First-principles data

formula; symmetry; case; theory; cell volume per atom [Å³ per atom]; lab value
tetragonal Al2 In2 P1 Sb3; P-4m2, #115; -; r2SCAN+SOC; 30; -
orthorhombic Ca1 S2 Se2 Zn3; Amm2, #38; -; DFT-LDA; 21; -
tetragonal I1 N1 U1; P4/nmm, #129; -; HSE06+D3(BJ); 23; volume 24.43 Å³/atom (diffraction)
Mg2In3GaO8; R-3m; -1.2% biaxial strain in the (11-20) plane; MACE-MPA-0 (machine-learned potential); 12; -
tetragonal Cu1 Si1 V2; P4/mmm, #123; -; r2SCAN meta-GGA; 12; -
monoclinic Hg2 Se3 Te1 Zn2; Cm, #8; -; r2SCAN meta-GGA; 27; -
wurtzite CdS; P63mc, #186; -; r2SCAN meta-GGA; 25; volume 25.12 Å³/atom (diffraction)
orthorhombic Ag1 B1 F4; Cmcm, #63; -; r2SCAN+D3(BJ)-ATM; 13; Ag1 B1 F4 (Pnma): volume 12.09 Å³/atom (diffraction)
rhombohedral Ag1 F6 Na1; R-3m, #166; at 1.5 GPa; AM05; 13; -
monoclinic F6 Sb1 Sc1; C2/m, #12; -; SevenNet-0 (machine-learned potential); 19; -
tetragonal Pb3 Se1 Sn1 Te3; P4/mmm, #123; -; PET-OMAD-S (machine-learned potential); 32; -
monoclinic As4 Ga2 Sr3; C2/c, #15; -; DFT (PBEsol); 26; -
tetragonal Fe1 Ni2 Ru1 Y4; I4/mmm, #139; biaxial ε∥ = -0.75%, (110) plane; r2SCAN+rVV10; 19; -
rhombohedral ordered Sn0.3Si0.7; R3m, #160; -; DFT (PBEsol); 24; -
rhombohedral As2 Ga4 P1 Sb1; R3m, #160; -; r2SCAN+D4; 23; -
hexagonal Ag8 Hg1 Sr2 Zn1; P-6m2, #187; -; PET-OMat-S (machine-learned potential); 23; -